Calculated properties

With B3LYP, we obtain for half-Heusler ZrCoSb in F-43m an elastic stiffness coefficient c33 of 268 GPa, an elastic stiffness coefficient c44 of 68.0 GPa and an elastic stiffness coefficient c66 of 68.0 GPa.

With r²SCAN+rVV10, we obtain for rock-salt yttrium antimonide in #225 an elastic stiffness coefficient c33 of 160 GPa, an elastic stiffness coefficient c44 of 28.3 GPa and an elastic stiffness coefficient c66 of 28.3 GPa.

Calculations on orthorhombic antimony trisulfide with optB86b-vdW yield an elastic stiffness coefficient c33 of 54.8 GPa, an elastic stiffness coefficient c44 of 31.2 GPa and an elastic stiffness coefficient c66 of 8.1 GPa.

When Os (P63/mmc) is measured, the C33 is 819.9 GPa (single crystal, 300 K), the C44 is 259.2 GPa (single crystal, 300 K) and the C66 is 268 GPa (single crystal). With vdW-DF2, we obtain for Os (osmium) in #194 an elastic stiffness coefficient c33 of 662 GPa, an elastic stiffness coefficient c44 of 203 GPa and an elastic stiffness coefficient c66 of 207 GPa.

Calculations on CuSe3Br in #53 with r²SCAN0 yield an elastic stiffness coefficient c33 of 52.7 GPa, an elastic stiffness coefficient c44 of 14.5 GPa and an elastic stiffness coefficient c66 of 8.7 GPa.

Calculations on half-Heusler titanium cobalt antimonide with B3LYP yield an elastic stiffness coefficient c33 of 267 GPa, an elastic stiffness coefficient c44 of 67.4 GPa and an elastic stiffness coefficient c66 of 67.4 GPa.

As measured, TiN (Fm-3m) has a C44 of 163 GPa (cubic). With optB86b-vdW, we obtain for osbornite (titanium nitride) an elastic stiffness coefficient c33 of 626 GPa, an elastic stiffness coefficient c44 of 167 GPa and an elastic stiffness coefficient c66 of 167 GPa.

Calculations on IrAs3 (iridium triarsenide) in #204 with vdW-DF3-opt2 yield an elastic stiffness coefficient c33 of 260 GPa, an elastic stiffness coefficient c44 of 80.8 GPa and an elastic stiffness coefficient c66 of 80.8 GPa.